DFT results

- monoclinic AlPSe$_{3}$ in C2/m: rVV10 (remark: without LO-TO splitting) highest zone-center phonon 384 cm-1
- In3BN2P2 in P-4m2, +1.5% biaxial strain in the (001) plane, other dimensions held: r2SCAN+SOC density of states within about 0.2 eV of the Fermi level 0.090 states/eV per atom, energy relative to the unstrained cell 5.667 meV/atom, mean in-plane stress, positive in tension 3.509 GPa
- orthorhombic intermetallic TaNb$_{2}$Hg$_{6}$In$_{3}$ in Cmmm: LDA density of states within about 0.4 eV of the Fermi level 0.561 states/eV per atom
- L12 Pd$_{3}$Pt, -2% (001) biaxial strain: PBEsol volume 14 Å³/atom
- hexagonal titanium arsenide (TiAs) in P-6m2, -1% (0001) biaxial strain: HSE12s theoretical band gap 0.0 eV [measured: unstrained TiAs (P63/mmc): band gap = 0 eV (metallic, no gap)]
- hexagonal iron diboride (FeB$_{2}$) in P6/mmm: PBEsol lowest optical phonon at the zone centre (negative if imaginary) 303.0 cm⁻¹
- triclinic manganese vanadium sulfide MnV$_{2}$S$_{4}$ in P-1: HSE06 (remark: not the ground state) theoretical band gap 0.0 eV
- Hf5C in R-3m: r2SCAN+D3(BJ) density of states within about 0.2 eV of the Fermi level 0.880 states/eV per atom
- monoclinic BaO$_{6}$ScSrTa in Cm: HLE16 theoretical band gap 3.3 eV
- monoclinic C$_{3}$GeSi$_{5}$Sn$_{3}$ in Cm, -3% (001) biaxial strain: PET-OMAD-S (machine-learned potential) (remark: without LO-TO splitting) highest zone-center phonon 733 cm-1
- rhombohedral BaMgO$_{8}$S$_{2}$ in R-3, +2.4% (10-10) biaxial strain: SevenNet-0+D3(BJ) (machine-learned potential) volume 13 Å³/atom
- tetragonal intermetallic Zr$_{4}$FePd in P4/mmm: r2SCAN (remark: without LO-TO splitting) highest zone-center phonon 213 cm-1
- monoclinic AlBGaInP$_{4}$ in Pm: PET-OMAD-S (machine-learned potential) (remark: without LO-TO splitting) highest zone-center phonon 623 cm-1
- cubic intermetallic Mn$_{2}$CoAl in F-43m: CHGNet 0.3.0 (machine-learned potential) lowest optical phonon at the zone centre (negative if imaginary) 154.9 cm⁻¹
- ZnCu2SiS4 in Pmn21: PBEsol theoretical smallest direct gap 1.356 eV [measured: smallest direct gap = 3.32 eV (wurtz-stannite, 300 K)]
- cubic intermetallic NbIr$_{2}$Al in Fm-3m: HSE06 lowest optical phonon at the zone centre (negative if imaginary) -159.9 cm⁻¹